Computed values

- Cd4S3Te2Zn [R3m]: SevenNet-0+D3(BJ) (machine-learned potential) bulk modulus 50 GPa
- O3PbSi [Pm-3m], under biaxial strain of -4.5% in the (001) plane, other dimensions fixed: BLYP energy relative to the unstrained cell 62.73 meV/atom, mean in-plane stress, positive in tension -22.94 GPa
- S3TeZr2 [Pmn21]: r2SCAN+rVV10 formation energy -1.65 eV per atom
- Rh2W [Cmcm]: SevenNet-0 (machine-learned potential) bulk modulus 300 GPa
- SrCaHf3O8 [Cm]: r²SCAN (remark: doubtful) hole mass (harmonic mean over directions) 2.523 m_e
- CsTlZrBr6 [R3]: HSE (remark: doubtful: it includes the strain energy of another functional's geometry) energy of mixing from Tl2ZrBr6 and Cs2ZrBr6 in the R-3 structure 7.273 meV/atom
- MgPtSc [Cmcm], (001) biaxial strain, ε = -3%: HSE calculated band gap 0.00 eV
- BaCl3ISr [R3m]: r²SCAN density 3.574 g/cm³, mean distance to the nearest neighbour 3.069 Å, lattice constant a 5.027 Å, lattice constant c 29.18 Å, mean distance from Cl to its 4 nearest neighbours 3.146 Å, mean distance from I to its 4 nearest neighbours 3.488 Å
- Te [R-3]: GGA-PBEsol (remark: doubtful: it relaxed to a cell whose proportions differ from the given one's by over 8%) lowest optical phonon at the zone centre (negative if imaginary) 67.03 cm⁻¹
- CaZnAsI [R-3m]: PBEsol+D3(BJ) formation energy -1.26 eV per atom
- AlNY3 [Pm-3m]: HSE density of states within about 0.4 eV of the Fermi level 0.316 states/eV per atom
- NbZn3Zr2 [P4/mmm]: PBEsol+DMFT largest lasting moment of a d shell in the paramagnet 0.223 μB, largest instantaneous moment of a d shell 1.785 μB, mass enhancement of the quasiparticles 1.076
- Mo4S3SeTe4 [P3m1]: r2SCAN-L (remark: doubtful: it includes the strain energy of another functional's geometry) formation energy -0.53 eV per atom
- Mg2Cd2S3Se [P3m1]: HLE17 calculated smallest direct gap 2.346 eV
- Mg2YAg3 [P4/mmm]: GGA-PBEsol lowest optical phonon at the zone centre (negative if imaginary) 74.84 cm⁻¹, resistivity from phonons at 300 K (in the basal plane) 11.59 μΩ cm, resistivity from phonons at 300 K (along c) 13.99 μΩ cm, electron-phonon coupling constant λ 0.368, electrons' mean free path at 300 K 9.461 nm
- CaO6SrTi2 [Imm2]: r2SCAN+D3(BJ) (remark: doubtful: the cell and its end members may not have kept one structure) energy of mixing from CaTiO3 and SrTiO3 in the Imma structure 10.25 meV/atom
- Cs2BaSrBi2 [P-4m2]: r2SCAN+rVV10 volume 51.6 Å³ per atom
- AsBr6Li2Na [R-3]: r²SCAN volume 27.0 Å³ per atom
- PtAg3 [Pm-3m]: r²SCAN volume 16.6 Å³ per atom
- Ba3In4O9 [R-3]: r2SCAN+rVV10 mean electron effective mass 0.27 electron masses
- Nb2VRh [Ama2]: HSE calculated band gap 0.00 eV
- B19 PtTi, ε_[001] = +1.5%, uniaxial: r²SCAN volume 15.5 Å³ per atom [expt.: unstrained PtTi (Pm-3m): volume = 16.26 Å³/atom (diffraction)]
- MgTe [F-43m], ε_[001] = +1%, uniaxial: r²SCAN lowest optical phonon at the zone centre (negative if imaginary) 236.6 cm⁻¹, mean electronic relative permittivity 4.957, long-wavelength refractive index (mean over directions) 2.226, birefringence (extraordinary less ordinary index) 0.005
- Al4CaGa3 [P4/mmm]: r²SCAN resistivity at 300 K 19.4 μΩ cm
- rock salt NY [Fm-3m], under +2.4% shear between [001] and [110]: SG4 energy relative to the unstrained cell 3.231 meV/atom, shear stress 3.023 GPa
- CdI2-type SiS2 [P-3m1]: r2SCAN+D3(BJ) calculated band gap 1.73 eV
- PdSb3Ta2 [P-4m2]: SCAN density of states within about 0.2 eV of the Fermi level 0.599 states/eV per atom
- As6In7N [R3m]: GFN1-xTB (tight binding) volume 26.1 Å³ per atom
- B4CdMg [Pmmm]: GGA-PBEsol density of states within about 0.4 eV of the Fermi level 0.212 states/eV per atom, energy of mixing from MgB2 and CdB2 in the P6/mmm structure 4.864 meV/atom
- AcO6ScTe [P312]: GGA-PBEsol static dielectric constant 14.1
- Al4GaSb4As [Imm2]: PET-MAD-S 1.6 (machine-learned potential) shear modulus (Hill average) 30.26 GPa, Young's modulus (Hill average) 76.38 GPa, Poisson's ratio (Hill average) 0.262, Vickers hardness (empirical estimate) 4.570 GPa, longitudinal speed of sound in a polycrystal 4.627 km/s, transverse speed of sound in a polycrystal 2.627 km/s
- I2Se2Zr [C2/m], (001) biaxial strain, ε = -1%: HSE06+D3(BJ) calculated smallest direct gap 1.803 eV, energy relative to the unstrained cell 1.470 meV/atom, mean in-plane stress, positive in tension -0.790 GPa